Simulation summary

Compound & Symmetry & Functional & Result & lab value \\
\hline
Pd4AuIn & C2/m & r²SCAN & mean Bader basin volume (Pd) 16.0 Å³; mean Bader basin volume (Au) 17.9 Å³; mean Bader basin volume (In) 14.4 Å³ & - \\
tetragonal MgAu5Ga intermetallic & P4/mmm & r²SCAN & mean Bader basin volume (Mg) 5.7 Å³; mean Bader basin volume (Au) 21.8 Å³; mean Bader basin volume (Ga) 11.7 Å³ & - \\
hexagonal LaCu3Au2 intermetallic & P6/mmm & r²SCAN & absorption of a small sphere in water (400 to 700 nm) 24 μm²/μm³; absorption of a small sphere in water (700 to 1350 nm) 5.6 μm²/μm³ & - \\
orthorhombic Ba4SbOTe & Cmcm & r²SCAN+rVV10 & nearest neighbours (Ba–O) 2.61 Å; nearest neighbours (Ba–Sb) 3.40 Å; nearest neighbours (Ba–Te) 3.66 Å & - \\
Zn2P2Se6 & R-3 & r²SCAN+rVV10 & mean electron mass 0.21 m_e & - \\
monoclinic radium tantalum fluoride RaTaF7 & P21/m & r²SCAN & electrons per atom (filled shells, Ta 5d) 2.0; band centre from the valence band top (filled shells, Ta 5d) -3.35 eV; electrons per atom (filled shells, F 2p) 5.6; band centre from the valence band top (filled shells, F 2p) -1.65 eV & - \\
orthorhombic Y2PO & Pmmn & r²SCAN & states at the Fermi level per eV per atom of its element (Y 4d) 0.51; states at the Fermi level per eV per atom of its element (P 3p) 0.047; states at the Fermi level per eV per atom of its element (O 2p) 0.017 & - \\
tetragonal calcium silicide Ca5Si3 & I4/mcm & r²SCAN & volume 26.9 Å³/atom & volume = 27.13 Å³/atom (diffraction) \\
BiMnF5 & C2/c & r²SCAN+U & electrons per atom (filled shells, Bi 6s) 1.9; band centre from the valence band top (filled shells, Bi 6s) -8.70 eV; electrons per atom (filled shells, Bi 6p) 1.0; band centre from the valence band top (filled shells, Bi 6p) -5.44 eV; electrons per atom (filled shells, Mn 3d) 5.1; band centre from the valence band top (filled shells, Mn 3d) -1.70 eV & - \\
rhombohedral BaNi2Cu intermetallic & R-3m & r²SCAN & shear modulus 28.3 GPa; Young's modulus 75.3 GPa; Poisson ratio 0.33; density 6.68 g/cm³; hydrostatic bulk modulus 70.5 GPa; universal anisotropy index 6.4 & - \\
cubic lithium gold zirconium telluride LiAu3ZrTe4 & P-43m & r²SCAN+rVV10 & electrons per atom (filled shells, Te 5p) 4.5; band centre from the valence band top (filled shells, Te 5p) -3.08 eV & - \\
triclinic C15H13Cl2NO2 & P-1 & r²SCAN+rVV10 shifted to the HSE06 gap & refractive index at 589 nm (at 33° from a) 1.69; refractive index at 589 nm (at 3° from b) 1.88; refractive index at 589 nm (at 53° from c) 1.98 & - \\